Calculated properties

Calculations on the (100) surface of orthorhombic intermetallic Y₃Pd (space group Pnma) (slab thickness = 3.5 Å) with HSE06 yield a calculated band gap of 0.00 eV. In experiments on bulk Y3Pd (Pnma), the band gap is 0 eV (metallic, no gap). Calculations on trigonal cesium lead thallium chloride CsPbTlCl₆ (space group P312) with HSE06 yield a calculated band gap of 3.21 eV. With r2SCAN-L, we obtain for the (010) surface of orthorhombic ordered Ga₀.₄Al₀.₆As₀.₈Sb₀.₂ (space group Imm2) (slab thickness = 8.2 Å) a calculated band gap of 1.00 eV. With r2SCAN, we obtain for the (110) surface of tetragonal zirconium tantalum carbide ZrTa₄C₅ (space group I4/mmm) (slab thickness = 9.0 Å) a calculated band gap of 0.00 eV. With LDA, we obtain for a free-standing 2D crystal of monoclinic magnesium nickel bromide Mg₂NiBr₆ (space group C2/m) (2L) a calculated band gap of 0.85 eV. Calculations on a (001) surface slab of Y₂O₃ (yttrium oxide) (t ≈ 13 Å, outermost Y atoms replaced with Sc) with r2SCAN yield a calculated band gap of 3.81 eV. Calculations on cubic intermetallic ZrIr₂Zn (space group Fm3̄m) with HSE12+SOC yield a calculated band gap of 0.00 eV. With HSE06, we obtain for Sr3Al2SnGe (space group Imm2) a calculated band gap of 0.00 eV. Calculations on a (101̄0) surface slab of intermetallic TiV₂ (t ≈ 13 Å, outermost V atoms replaced with Nb) with HSEsol yield a calculated band gap of 0.00 eV. With rev-vdW-DF2, we obtain for monoclinic niobium tungsten sulfide NbWS₄ (space group P2/m) a calculated band gap of 0.00 eV. With HISS, we obtain for the (101̄0) surface of hexagonal intermetallic Sc₃RhIn₃Sn₂ (space group P6̄2m) (slab thickness = 19.0 Å) a calculated band gap of 0.00 eV. Calculations on orthorhombic rubidium gold cadmium sulfide RbAuCdS₂ (space group Pcca) with vdW-DF3-opt1 yield a calculated band gap of 1.90 eV. Measurements on RbAuCdS2 (orthorhombic) find a band gap of 2.81 eV. Calculations on the (110) surface of orthorhombic scandium copper sulfide Sc₂CuS (space group Cmcm) (slab thickness = 10.5 Å) with r2SCAN yield a calculated band gap of 0.00 eV. Calculations on the (101̄0) surface of hexagonal intermetallic TiCu₃ (space group P6₃/mmc) (slab thickness = 9.2 Å) with optB86b-vdW yield a calculated band gap of 0.00 eV. With SOGGA, we obtain for the (101) surface of Ti6CBi2 (space group I4/mmm) (4.8 Å film) a calculated band gap of 0.00 eV. Calculations on the (001) surface of monoclinic ordered Mg₀.₅Zn₀.₅SiO₃ (space group C2/c) (slab thickness = 9.9 Å) with HISS yield a calculated band gap of 5.19 eV. Calculations on fergusonite gadolinium niobate with PBEsol yield a calculated band gap of 3.30 eV. When it is measured, the band gap is 4.93 eV (monoclinic fergusonite, powder, UV-vis diffuse reflectance). With PBEsol, we obtain for the (001) surface of tetragonal CdTl₂GeSe₄ (space group I4̄2m) (slab thickness = 6.7 Å) a calculated band gap of 0.00 eV. As measured, bulk CdTl2GeSe4 (I-42m) has a band gap of 1.52 eV (polycrystal, 300 K, optical absorption). With HISS, we obtain for the (100) surface of tetragonal barium terbium niobium oxide Ba₂TbNbO₆ (space group I4/m) (slab thickness = 5.9 Å) a calculated band gap of 4.93 eV. Calculations on ZrSe2Cl2 (space group C2/m) with HSE06+D3 yield a calculated band gap of 1.95 eV. With MS0, we obtain for the (101̄0) surface of hexagonal yttrium manganese aluminum germanide Y₃MnAl₃Ge₂ (space group P6̄2m) (slab thickness = 6.0 Å) (remark: not the ground state) a calculated band gap of 0.00 eV. With M08-SO, we obtain for orthorhombic ordered Zn₀.₁₂₅Cd₀.₈₇₅Se₀.₁₂₅Te₀.₈₇₅ (space group Pmm2) a calculated band gap of 2.50 eV. With HLE17, we obtain for tetragonal CaWO₄ (calcium tungstate) (space group I4₁/a) a calculated band gap of 4.05 eV. Calculations on the (112̄0) surface of hexagonal manganese iridium nitride Mn₂IrN (space group P6̄m2) (slab thickness = 9.2 Å) with HSE06 yield a calculated band gap of 0.00 eV.